Computed values

Calculations on CoCr$_2$Se$_4$ (C2/m, no. 12) (under biaxial strain of +1.5% in the (001) plane) with OFR2 yield a D(E) averaged from about 0.2 eV below to about 0.2 eV above E$_F$ of 0.343 states/eV per atom, a spin polarization near the Fermi level of 82.15 % and a largest on-site spin moment of 3.021 μ_B. With DFT-LDA, we obtain for BaZnPbGa2 (Imm2) a D(E) averaged from about 0.2 eV below to about 0.2 eV above E$_F$ of 0.305 states/eV per atom. With DFT-LDA, we obtain for TaSn$_2$SSe$_5$ (P3m1, no. 156) (-2.25% biaxial strain parallel to (0001), zero out-of-plane strain) a D(E) averaged from about 0.2 eV below to about 0.2 eV above E$_F$ of 0.259 states/eV per atom. With MS-PBEl, we obtain for RuNi$_2$Al$_3$ (P$\bar{3}$m1, no. 164) a D(E) averaged from about 0.2 eV below to about 0.2 eV above E$_F$ of 0.508 states/eV per atom. With GGA-PBEsol, we obtain for Ti$_3$Fe$_4$In (P4/mmm, no. 123) a D(E) averaged from about 0.2 eV below to about 0.2 eV above E$_F$ of 0.676 states/eV per atom. With HSE, we obtain for Hf2CoGe (P21/m) a D(E) averaged from about 0.2 eV below to about 0.2 eV above E$_F$ of 0.602 states/eV per atom. With GGA-PBEsol, we obtain for CaAg$_6$Ge$_2$ (P4/mmm, no. 123) (under biaxial strain of -1% in the (001) plane) a D(E) averaged from about 0.2 eV below to about 0.2 eV above E$_F$ of 0.293 states/eV per atom, a strain-induced change in total energy of 1.083 meV atom⁻¹ and a direction-averaged in-plane stress σ$_{ip}$ (positive for tension) of -0.846 GPa. With DFT-LDA, we obtain for CrNbF$_6$ (P4/mmm, no. 123) (non-spin-polarized) a D(E) averaged from about 0.2 eV below to about 0.2 eV above E$_F$ of 1.245 states/eV per atom. Calculations on D019 WIr$_3$ (P6$_3$/mmc, no. 194) (shear strain of +4.5% between the [11$\bar{2}$0] and [1$\bar{1}$00] directions) with GGA-PBEsol yield a D(E) averaged from about 0.2 eV below to about 0.2 eV above E$_F$ of 0.539 states/eV per atom, a strain-induced change in total energy of 21.32 meV atom⁻¹ and a shear stress of 10.47 GPa. With r²SCAN, we obtain for BaSi2 (P6/mmm) a D(E) averaged from about 0.2 eV below to about 0.2 eV above E$_F$ of 0.583 states/eV per atom and an average Fermi velocity of 5.864 10⁵ m/s. Calculations on La$_2$Ni$_4$ZnGa$_3$ (P$\bar{4}$m2, no. 115) (-1.2% uniaxial deformation along [110]) with SCAN+rVV10 yield a D(E) averaged from about 0.2 eV below to about 0.2 eV above E$_F$ of 0.778 states/eV per atom. Calculations on HfPt$_2$Se$_5$Te (P3m1, no. 156) (under biaxial strain of -1.5% in the (0001) plane) with HSE (remark: doubtful: the average over energy may be far from the value at the Fermi level itself, and can even change the other way) yield a D(E) averaged from about 0.2 eV below to about 0.2 eV above E$_F$ of 0.073 states/eV per atom. With GGA-PBEsol, we obtain for RuNi2Pt2Pd (P4/mmm) (+2% biaxial strain in the (001) plane, other dimensions held) a D(E) averaged from about 0.2 eV below to about 0.2 eV above E$_F$ of 1.597 states/eV per atom, a spin polarization near the Fermi level of -41.58 %, a largest on-site spin moment of 0.613 μ_B, a strain-induced change in total energy of 17.92 meV atom⁻¹ and a direction-averaged in-plane stress σ$_{ip}$ (positive for tension) of 10.23 GPa. With WC, we obtain for 1T-palladium diselenide a D(E) averaged from about 0.2 eV below to about 0.2 eV above E$_F$ of 0.411 states/eV per atom and an average Fermi velocity of 5.095 10⁵ m/s. With GGA-PBEsol, we obtain for Pb3Zn2Te5 (R-3m) a D(E) averaged from about 0.2 eV below to about 0.2 eV above E$_F$ of 0.124 states/eV per atom. Calculations on FePd2Ni (P2/m) with GGA-PBEsol yield a D(E) averaged from about 0.2 eV below to about 0.2 eV above E$_F$ of 0.989 states/eV per atom, an average Fermi velocity of 2.979 10⁵ m/s, a spin polarization near the Fermi level of -69.62 % and a largest on-site spin moment of 2.987 μ_B. Calculations on RbMnSb (P4/nmm, no. 129) (at the lattice parameters of RbMnAs) with DFT-LDA (remark: doubtful: it relaxed to a cell whose proportions differ from the given one's by over 8%) yield a D(E) averaged from about 0.2 eV below to about 0.2 eV above E$_F$ of 0.633 states/eV per atom, a largest on-site spin moment of 2.516 μ_B, a magnetocrystalline anisotropy energy E$_{MCA}$ (positive favors an easy axis) of 0.283 meV atom⁻¹, a volumetric magnetocrystalline anisotropy K$_{mc}$ (positive for easy axis, negative for easy plane) of 1.622 MJ/m³ and an atomic orbital magnetic moment (most magnetic element) of 0.040 μ_B. When unstrained RbMnSb (P4/nmm) is measured, the ordered moment is 4.22 μB (for Mn, at 9.9 K, by neutron diffraction). Calculations on CrFe5Pt (R3m) (on the lattice of CrFe5Ni) with GGA-PBEsol yield a D(E) averaged from about 0.2 eV below to about 0.2 eV above E$_F$ of 1.314 states/eV per atom, a spin polarization near the Fermi level of 8.44 % and a largest on-site spin moment of 1.035 μ_B. With HSE, we obtain for Ru$_3$As (Pm$\bar{3}$n, no. 223) (at the lattice parameters of Fe$_3$As) a D(E) averaged from about 0.2 eV below to about 0.2 eV above E$_F$ of 0.659 states/eV per atom. With DFT-LDA, we obtain for Zr$_2$Mo$_2$C$_3$ (R$\bar{3}$m, no. 166) a D(E) averaged from about 0.2 eV below to about 0.2 eV above E$_F$ of 0.438 states/eV per atom. Calculations on AgCu (R$\bar{3}$m, no. 166) (-0.75% uniaxial deformation along [0001]) with GGA-PBEsol yield a D(E) averaged from about 0.2 eV below to about 0.2 eV above E$_F$ of 0.286 states/eV per atom, an average Fermi velocity of 12.13 10⁵ m/s, a strain-induced change in total energy of 0.504 meV atom⁻¹ and a tension-positive uniaxial stress of -1.357 GPa. Calculations on Re$_4$Fe$_2$PdNi$_3$ (P4mm, no. 99) with r²SCAN yield a D(E) averaged from about 0.2 eV below to about 0.2 eV above E$_F$ of 0.847 states/eV per atom, a spin polarization near the Fermi level of 17.72 % and a largest on-site spin moment of 2.680 μ_B. Calculations on HfTi$_3$Si$_4$ (Pmmm, no. 47) with r²SCAN yield a D(E) averaged from about 0.2 eV below to about 0.2 eV above E$_F$ of 0.527 states/eV per atom. With GGA-PBEsol, we obtain for V$_5$Co (Cmmm, no. 65) (under biaxial strain of +1.5% in the (001) plane) a D(E) averaged from about 0.2 eV below to about 0.2 eV above E$_F$ of 0.931 states/eV per atom, a strain-induced change in total energy of 4.166 meV atom⁻¹ and a direction-averaged in-plane stress σ$_{ip}$ (positive for tension) of 3.641 GPa.